First-principles data

As2 Cd1 Li2 Mg1 in P4̄m2 by PBEsol => density 4.198 g/cm³, mean distance to the nearest neighbour 2.674 Å, lattice constant a 4.385 Å, lattice constant c 6.181 Å, mean distance from the As site to its 8 nearest neighbours 2.682 Å
Co1 H6 Li1 Pb1 in P3m1 by optB86b-vdW => calculated smallest direct gap 1.863 eV
Ge4 Se1 Te3 in Pmc2₁ by GLLB-SC => hole mass (harmonic mean over directions) 0.156 m_e
Sb2RuFeO6 in Cm, -1.5% uniaxial strain along [100] by CHGNet 0.3.0 (machine-learned potential) (remark: doubtful: it relaxed to a cell whose proportions differ from the given one's by over 8%) => energy relative to the unstrained cell 0.538 meV/atom, uniaxial stress, positive in tension -0.782 GPa
Al1 Li2 Pt1 in F4̄3m by AM05 => volume 13 Å³ per atom; vs measured: volume 13.47 Å³/atom (diffraction)
As1 Se1 Sn1 in Pnna, lattice fixed to that of GeAsSe by rev-vdW-DF2 (remark: doubtful) => electron effective mass 0.25 electron masses
CdAlSbS in R3m by PET-OMat-S (machine-learned potential) (remark: without LO-TO splitting) => highest zone-center phonon 395 cm⁻¹
Mn3 Sn1 in P6₃/mmc by HISS => magnetic moment 2.8 μB per atom
Nb3Sb in Pm-3n by PBEsol (remark: doubtful: the average over energy may be far from the value at the Fermi level itself, and can even change the other way) => density of states within about 0.2 eV of the Fermi level 0.583 states/eV per atom
H6 Mg1 Sr2 in P3̄m1 by r²SCAN => calculated band gap 3.3 eV
Ge1 Sc4 Te3 in Pm3̄m, (001) in-plane biaxial strain of +2% by r²SCAN => volume 25 Å³ per atom
Fe2Sb3 in R-3c, +1.5% biaxial strain in the (0001) plane by PBEsol+DMFT => largest lasting moment of a d shell in the paramagnet 0.462 μB, largest instantaneous moment of a d shell 1.766 μB, mass enhancement of the quasiparticles 1.542
NiLiAs in F-43m by HSE06 => density of states within about 0.2 eV of the Fermi level 0.412 states/eV per atom, mean Fermi velocity 9.074 10⁵ m/s
Rh1 Zn7 in Fm3̄m, lattice fixed to that of RhPd₇ by SG4 => longitudinal speed of sound in a polycrystal 4.138 km/s, transverse speed of sound in a polycrystal 2.061 km/s, elastic Debye temperature 283.1 K
Pd8 S1 Se1 in P4̄, +0.8% axial strain in the [100] direction by SevenNet-l3i5 (machine-learned potential) => volume 16 Å³ per atom
manganese(III) bromide in R3̄, antiferromagnetic order between adjacent (101̄0) planes by rev-vdW-DF2 => calculated band gap 0.5 eV
F1 Sb1 Yb1 Zn1 in P4/nmm by PBEsol => onset of strong absorption (10 per μm) 2.217 eV, reflectance at 589 nm 40.12 %, refractive index at 589 nm 4.436, extinction coefficient at 589 nm 0.287, refractive index at 193 nm 0.658, extinction coefficient at 193 nm 1.832
FeB-type TiSi in Pnma by HSE06 => volume 15 Å³ per atom
Au3 Ir1 in Pm3̄m by LDA => lowest optical phonon at the zone centre (negative if imaginary) 108.8 cm⁻¹
Ni2 Sc3 Zr1 in P4/mmm by MACE-MPA-0 (machine-learned potential) => bulk modulus 81 GPa
A15 Mo₃Al in Pm3̄n, (111) in-plane biaxial strain of +0.75% by PBEsol => energy relative to the unstrained cell 1.980 meV/atom, mean in-plane stress, positive in tension 3.001 GPa
SrAuIn in Pnma, +2.25% biaxial strain in the (001) plane by r²SCAN => lattice constant a 7.900 Å, lattice constant b 4.919 Å, lattice constant c 8.251 Å, density 8.274 g/cm³, mean distance to the nearest neighbour 2.974 Å, shortest distance from Sr to its first shell of neighbours 3.233 Å
titanium(II) telluride in P6̄m2 by HISS => calculated band gap 0.0 eV
Pb3Zn4Te7 in Cm by r²SCAN => volume 35 Å³ per atom
sodium aluminum double tungstate in P3̄m1 by MS0 => onset of strong absorption (10 per μm) 5.051 eV, reflectance at 589 nm 10.70 %, refractive index at 589 nm 1.972, extinction coefficient at 589 nm 0.000, refractive index at 193 nm 1.694, extinction coefficient at 193 nm 0.758; vs measured: NaAlW2O8 (orthorhombic): refractive index 1.658 (at 589 nm, least principal value)
F6 Mg1 Mn1 in Fm3̄m, spiral magnetic structure, 90° turn angle by PBEsol => magnetic moment 0.0 μB per atom
Ag2Cu2Al in Imm2, -3% uniaxial strain along [100] by PBEsol => volume 14 Å³ per atom
C1 F2 N2 Sr2 in P3̄m1 by HSE06 => formation energy -2.3 eV per atom
F6 Ra1 Ti1 in R3̄m by r²SCAN => calculated smallest direct gap 5.181 eV
C8 O4 Te2 in Pnnm, (001) in-plane biaxial strain of +2% by r²SCAN+D3(BJ) => calculated smallest direct gap 0.968 eV
Fe2Si in P-3m1, +1.6% uniaxial strain along [0001] by SevenNet-l3i5 (machine-learned potential) => energy relative to the unstrained cell 2.641 meV/atom, uniaxial stress, positive in tension 4.793 GPa
Cu1 O1 S1 Sn1 in P4/nmm by r²SCAN+rVV10 => density of states within about 0.2 eV of the Fermi level 0.383 states/eV per atom